Crystal & Space group & System & Functional & Remark & Result & observed \\
\hline
Fe1 Ir9 Sc2 & P4/mmm & - & r2SCAN meta-GGA & - & η of the EFG at Sc 0.42 & - \\
As1 Sc1 Se1 & I4/mmm & - & r2SCAN meta-GGA & - & T$_{vis}$ of a 10 nm film 30 % & - \\
MnFeCo2Ga4 & C2/m & - & r²SCAN+SOC & - & magnetocrystalline anisotropy energy per unit volume 0.15 MJ/m³; E$_{MAE}$ 0.024 meV per magnetic atom & - \\
Al9 Pt1 Sr1 & P6$_3$/mmc & - & r2SCAN meta-GGA & - & V$_{zz}$ at the Pt nucleus -5.22 ×10²¹ V/m²; η of the EFG at Pt 0.00 & - \\
Ba2LaRuO6 & R-3 & at 300 K & r2SCAN meta-GGA & - & 50% thermal conductivity accumulation frequency at 100 nm grain size 118 1/cm; 90% thermal conductivity accumulation frequency at 100 nm grain size 343 1/cm & - \\
Ag1 O7 P2 Sc1 & P2$_1$/c & at 300 K & r2SCAN meta-GGA & - & heat-capacity-weighted anharmonic linewidth (% of frequency) 7.6 & - \\
K1 Pa3 S8 Tl2 & R3m & - & HSE06 hybrid DFT & - & maximum magnitude of the atomic-sphere moment μ(Pa) 0.89 Bohr magnetons & - \\
Cl as an interstitial at the interface of SiO2 on Si(111), abrupt model & - & 1.95×10¹⁴ per cm² & r2SCAN meta-GGA & another sort of site lies lower; a lone dopant may differ; an idealized interface; this method failed its lab check & ΔE$_{seg}$ (bulk Si → interface) -2.06 eV & - \\
Ca3MoO6 & R-3 & - & r2SCAN meta-GGA & - & electron-polaron mass m$_{pol}$ 7.1 m_e & - \\
Se4 Tl3 V1 & I$\bar{4}$3m & electrons in the conduction band & HSE06+SOC & - & highest power factor normalised by the relaxation time at 300 K 32 ×10¹⁰ W/(m K² s); highest power factor normalised by the relaxation time at 600 K 48 ×10¹⁰ W/(m K² s); highest power factor normalised by the relaxation time at 900 K 55 ×10¹⁰ W/(m K² s) & - \\
Hf2NbFe & P4/mmm & - & r2SCAN meta-GGA & - & bandwidth of the spin-wave dispersion 359 meV & - \\
K1 Nb1 S2 & P6$_3$/mmc & - & HSE06+SOC & - & relaxation-time-normalized electrical conductivity of the undoped crystal at 600 K 3.3e-05 ×10¹⁸ per Ω m s & - \\
tetragonal NbP(001) on an orthorhombic YF$_3$(010) substrate & - & - & r²SCAN+rVV10 & - & shortest nearest-neighbor distance across the interface 3.12 Å; dipole potential step across the interface -0.09 eV & - \\
Ti2O2F3 & Cc & - & r²SCAN+U & - & energy above hull (E$_{hull}$) 15 meV/atom & - \\
Hf3Pt2Si3 & Cmcm & - & r2SCAN meta-GGA & - & V$_{zz}$ at the Pt nucleus 9.99 ×10²¹ V/m²; η of the EFG at Pt 0.99 & - \\
F4 Sn1 & I4/mmm & substitutional antimony impurity at the tin site ($\mathrm{Sb_{Sn}}$), in the growth that favours it most & r²SCAN+rVV10 with HSE06 band edges & - & formation energy ΔE$_f$ with the Fermi level at the center of the bandgap -0.37 eV & - \\
Y2Si2O7 & Pnma & electrons & r²SCAN+SOC & - & Seebeck coefficient S at T = 600 K and doping concentration 1e+21 cm⁻³ -34 uV/K & - \\
cubic Y$_2$O$_3$(110)/cubic PbSe(110) heterostructure & - & - & r²SCAN+rVV10 with HSE06 band edges & this method missed its lab check & electron barrier from PbSe into Y$_2$O$_3$ 3.06 eV & - \\
Au1 Bi5 Ca6 & Cmmm & - & r²SCAN+rVV10 & - & V$_{zz}$ at the Au nucleus 3.92 ×10²¹ V/m²; η of the EFG at Au 0.84; Au NQCC (absolute value) 51.8 MHz; position of the highest-frequency peak in the gold NQR spectrum 28.8 MHz & - \\
Al2 C1 O1 & I$\bar{4}$2d & - & r2SCAN meta-GGA & - & highest linear electro-optical (Pockels) coefficient 0.64 pm/V; (n³r)_max 7.38 pm/V; largest electro-optic n³r normalised to the permittivity along the field 0.68 pm/V & - \\
AgTaO(SeO3)2 & Cmcm & - & GW (G₀W₀@r²SCAN) & - & calculated smallest direct gap 4.61 eV; quasiparticle residue at the top of the valence band 0.76; quasiparticle weight at the conduction band minimum 0.80; calculated band gap including spin-orbit coupling 4.51 eV; calculated minimum vertical band gap in the presence of SOC 4.53 eV & band gap = 3.55 eV (powder, 295 K, diffuse reflectance) \\
tetragonal NbP(001) on an orthorhombic LaOS(111) substrate & - & - & r²SCAN+rVV10 & this method failed a lab check: work of separation & work of separation W$_{sep}$ 1.79 J/m2 & - \\
Mg2 O4 Si1 & Fd$\bar{3}$m & native silicon interstitial ($\mathrm{Si_{i}}$), in the growth that favours it most & r²SCAN with HSE06 band edges & further charges may be stable & formation energy ΔE$_f$ with the Fermi level at the center of the bandgap 5.09 eV & - \\
CoNi2Pd6 & Fmmm & - & r2SCAN meta-GGA & - & Ni NQCC (absolute value) 26.2 MHz; position of the highest-frequency peak in the nickel NQR spectrum 13.1 MHz & - \\